Computed values

FeCoNi (#44) by SevenNet-l3i5 (machine-learned potential) (remark: without LO-TO splitting) -> highest-frequency Γ mode without LO–TO splitting 252 cm⁻¹
W3MoO12 (#99) by PET-MAD-S 1.6 (machine-learned potential) -> lowest optical-branch frequency at the BZ center (negative for an imaginary mode) -178.3 cm⁻¹
In3NP2 (#156) by DFT-PBEsol -> E_f 0.01 eV/atom
LuCrO3 (Pnma), at 3 GPa by DFT-r2SCAN (remark: not the ground state) -> maximum local spin moment 2.366 Bohr magnetons [observed: LuCrO3 (Pnma): ordered moment 2.76 μB (for Cr, at 1.5 K, by neutron diffraction, on a powder)]
Rb2AgPO4 (#11), P = 3 GPa by PET-MAD-S 1.6 (machine-learned potential) -> V/N 15.7 Å3/atom
WMo3C4 (#194), (0001)-plane biaxial strain: -1.2% by DFT-r2SCAN -> perpendicular strain ε⊥ along the (0001) normal 0.648 %
Li2NbPO6 (#146) by SevenNet-0 (machine-learned potential) (remark: without LO-TO splitting) -> highest-frequency Γ mode without LO–TO splitting 760 cm⁻¹
ZnTe by rSCAN -> electron effective mass m* 0.11 mₑ [observed: electron mass 0.13 m_e]
W2MoReS8 (#44) by DFT-r2SCAN (remark: doubtful: it includes the strain energy of another functional's geometry) -> E_f -0.77 eV/atom
YSi2NbO8 (I-4m2) by MACE-MPA-0+D3(BJ) (machine-learned potential) -> G_VRH 78.87 GPa, VRH Young's modulus 208.6 GPa, stiffness matrix element C11 349.0 GPa, stiffness matrix element C12 66.73 GPa, stiffness matrix element C13 129.0 GPa, stiffness matrix element C33 442.0 GPa
Si5Ge3 (#215), under uniaxial strain of -1.5% in the [110] direction by GW (G0W0@PBEsol) -> theoretical direct gap Eg,dir 0.722 eV
Mn2AlB (#31) by DFT-PBEsol -> magnetization M 0.85 μB/atom
PbGeO3 (#63) by MACE-MPA-0+D3(BJ) (machine-learned potential) (remark: without LO-TO splitting) -> highest-frequency Γ mode without LO–TO splitting 610 cm⁻¹
TiZr2Ge (#166) by SevenNet-l3i5 (machine-learned potential) (remark: not the ground state) -> V/N 19.7 Å3/atom
BaCaTiO4 (#107), (100)-plane biaxial strain: +0.8% by MACE-MPA-0 (machine-learned potential) -> V/N 14.5 Å3/atom
Nb2C (#164), under uniaxial strain of -1.5% in the [11-20] direction by DFT-PBE -> V/N 14.0 Å3/atom